Computed values

PbCu6O8 (Fm-3m); r²SCAN; energy of formation -0.80 eV/atom
GaSiI3 (P21/m); r²SCAN+rVV10; density 4.45 g/cm³; cohesive energy 2.79 eV/atom
TbZrNiSb4 (Pmm2); r²SCAN; energy of formation -0.71 eV/atom
TiRu3Sn2 (P-3m1); r²SCAN; energy of formation -0.44 eV/atom
CsAgCl2 (Pa-3); r²SCAN; density 3.40 g/cm³; energy above competing phases 79 meV/atom; cohesive energy 2.93 eV/atom
LaNiPt4 (P-6m2); GGA-PBE; energy of formation -0.70 eV/atom
MnCoAs (P-62m); r²SCAN+rVV10; bulk modulus 137 GPa
Fe2MnSi (P4/mmm); r²SCAN; net moment 1.80 μB/atom; vs experiment: Fe2MnSi (Fm-3m): saturation moment per atom 0.575 μB (saturation magnetization)
Rb2HgF4 (I4/mmm); HSE; calculated band gap 3.62 eV
corundum-type titanium(III) oxide (R-3c); GGA-PBE; volume 10.5 Å³/atom; vs experiment: volume 10.44 Å³/atom (diffraction)
palmierite-type Ba3Nb2O8; r²SCANh; net moment 0.00 μB/atom
HfNbGaC (R3m); r²SCAN; density 9.62 g/cm³; energy above competing phases 77 meV/atom; cohesive energy 6.49 eV/atom; states at Fermi level 0.28 per eV per atom